Calculated properties

According to PBE, Sr3Zr2SnO9 (P4/mmm) has a calculated band gap Eg of 2.70 eV.
According to optB88-vdW, TaLaMg2O6 (R-3, rhombohedral) has a calculated band gap Eg of 4.35 eV.
At the AM05 level, PtNiGeSi (Pmn21, orthorhombic) shows a calculated band gap Eg of 0.00 eV.
At the r²SCAN level, wurtzite GaP (under biaxial strain of +1.5% in the (0001) plane, other dimensions fixed) shows a calculated band gap Eg of 1.51 eV. Experiment gives GaP (wurtzite, P63mc) a band gap of 2.13 eV (nanostructure, 4 K).
At the GW (G0W0@PBE) level, ZrTeO4 (Cmmm, orthorhombic) shows a calculated band gap Eg of 1.88 eV.
According to r²SCAN+SOC, TaTiSi2 (Pm, monoclinic) (at 5 GPa) has a calculated band gap Eg of 0.00 eV.
At the WC level, GaInBi2O6 (P-6m2, hexagonal) shows a calculated band gap Eg of 1.27 eV.
At the HSE06 level, Janus SnSSe (P3m1) shows a calculated band gap Eg of 1.65 eV. As measured, SnSSe (alloy, P-3m1) has a band gap of 1.59 eV (nanostructure, diffuse reflectance).
According to PBE, Ni2CoMnB2 (Fmm2, orthorhombic) has a calculated band gap Eg of 0.00 eV.
According to PBEsol, ZnSr2N2 (I4/mmm, tetragonal) has a calculated band gap Eg of 0.77 eV.
According to PBEsol, Sn2GePb (Pmm2, orthorhombic) (shear strain of +3.6% between the [010] and [001] directions) has a calculated band gap Eg of 0.00 eV.
At the LAK level, 1T-HfSe2 (P-3m1) (+3% biaxial strain in the (0001) plane, other dimensions held) shows a calculated band gap Eg of 0.91 eV. Measurements on unstrained HfSe2 (P-3m1) find a band gap of 1.1 eV.
According to GW (G0W0@PBE), ZrSrO3 (Pm-3m, cubic) (using the SrTiO3 cell parameters) has a calculated band gap Eg of 5.29 eV.
According to PBE, AlCuPt2 (P4/mmm, tetragonal) has a calculated band gap Eg of 0.00 eV.
According to PBE+D3(BJ), MoWS2Se2 (P-6m2, hexagonal) (ε_biax = -1% in the (0001) plane) has a calculated band gap Eg of 0.85 eV. In experiments on MoWS2Se2 (alloy, P63/mmc), the optical gap is 1.74 eV (nanostructure, UV-Vis absorbance).
According to LDA, Sn3S5Se (P3m1) has a calculated band gap Eg of 0.75 eV.